Formula	Space group	Case	lab value	Theory	Remark	Result
ilmenite-type LiNbO₃	-	-	a = 5.212, c = 14.356 Å (powder, Powder X-ray Rietveld refinement)	DFT (r2SCAN)	-	unit-cell parameter a 5.204 Å; c 14.17 Å
SrRh₆Ge₃Si	#187	neutral Ge-site vacancy (V_Ge), 33-atom cell	-	DFT (r2SCAN)	-	average outward displacement of the defect's nearest neighbors 0.036 Å; maximum host-atom displacement Δr_max 0.143 Å
Pd₄AuSn	#12	-	-	hybrid DFT (HSE06)	-	theoretical Eg 0.0 eV
Zr₂CoNiGe₂	#26	-	-	DFT (LDA)	doubtful: it includes the strain energy of another functional's geometry	formation energy -0.8 eV per atom
ordered GaTe₀.₅S₀.₅	#186	two-dimensional crystal, 4 layers	-	HSE06+D3(BJ)	-	theoretical Eg 0.3 eV
In₂Al₅As₆Sb	#8	neutral As-on-In antisite (As_In) (next to 1 As and 3 Sb), 42-atom cell, from the pure elements	-	hybrid DFT (HSE06)	doubtful: it includes the strain energy of another functional's geometry	formation enthalpy 0.8 eV
Mg₆ZnAl	#187	Sn incorporated on the Al sublattice (Sn_Al), 1 in 6	-	DFT (PBEsol)	-	substitutional energy -0.5 eV
La₂Cu₃Ga₄Ge	#115	neutral Cu-site vacancy (V_Cu) (4-fold site), 40-atom cell, from the pure elements	-	rMS-RPBEl	doubtful: it includes the strain energy of another functional's geometry	formation enthalpy 0.8 eV
Zr₃Sn	-	film, in (001) orientation,, about 10 Å thick, with Ge for the outermost Sn	-	DFT (PBEsol)	-	vacuum work function 3.9 eV
Ca₂Ir₂RuAu	#12	-	-	hybrid DFT (HSE06)	doubtful: the cell and its end members may not have kept one structure	formation energy referenced to the Imma phases of CaIrAu and CaIrRu -7.643 meV atom⁻¹
Hf₂Ge	#140	Y incorporated on the Hf sublattice (Y_Hf), 1 in 16	-	DFT (PBEsol)	-	DOS near EF (about ±0.4 eV) 0.518 states/eV per atom
ordered Ba₀.₇₅Sr₀.₂₅Mg	#123	neutral Mg-site vacancy (V_Mg) (8-fold site), 32-atom cell	-	DFT (PBEsol)	-	DOS near EF (about ±0.4 eV) 1.000 states/eV per atom
CaScTaIr₂	-	film, in (100) orientation,, about 9 Å thick, with Ru for the outermost Ir	-	DFT (LDA)	-	DOS near EF (about ±0.2 eV) 0.818 states/eV per atom
SmTlS2	R-3m	neutral Tl-on-Sm antisite, 28-atom cell, from the pure elements	-	MACE-MPA-0 (machine-learned potential)	-	formation enthalpy 5.3 eV
Yb₅Sn₃	#140	neutral C at an interstitial site (Cᵢ), 32-atom cell	-	HSEsol	-	DOS near EF (about ±0.4 eV) 0.625 states/eV per atom
TaNb₃AsP₃	#8	Sb incorporated on the P sublattice (Sb_P) (site 5 of 6), 1 in 12	-	DFT (LDA)	doubtful: it includes the strain energy of another functional's geometry	substitutional energy 2.7 eV
Ba₂GaAl₄Si₃	#115	neutral Ba-site vacancy (V_Ba), 30-atom cell, from the pure elements	-	DFT (PBEsol)	-	formation enthalpy 2.5 eV
Y₃PtAl₃Ge₂	#189	-	-	DFT (r2SCAN)	-	atomic volume 20 Å³ per atom
ordered NaCl₀.₈Br₀.₂	#12	-	-	GLLB-SC	-	theoretical minimum direct energy gap 8.519 eV
In₂Ga₄As₃Sb₃(101̄0) surface	#157	19.1 Å film	-	HISS+SOC	-	theoretical minimum direct energy gap 0.980 eV
Ca₅Mg	#189	neutral Ca-on-Mg antisite (Ca_Mg), 36-atom cell, Ca-rich	-	DFT (r2SCAN)	-	formation enthalpy 0.2 eV
Hf5RhSb2	I4/mcm	(101) surface, 12.2 Å film	-	DFT (PBEsol)	-	E_surf 1.7 J/m2
VMnAl₂	-	film, in (110) orientation,, about 12 Å thick, with In for the outermost Al	-	DFT (PBEsol)	doubtful	DOS near EF (about ±0.2 eV) 0.590 states/eV per atom; near-EF spin polarization -37.29 %; largest local spin magnetic moment μ_spin 1.993 μ_B
LaHfNbN₃	#11	-	-	DFT (r2SCAN)	-	formation energy -1.6 eV per atom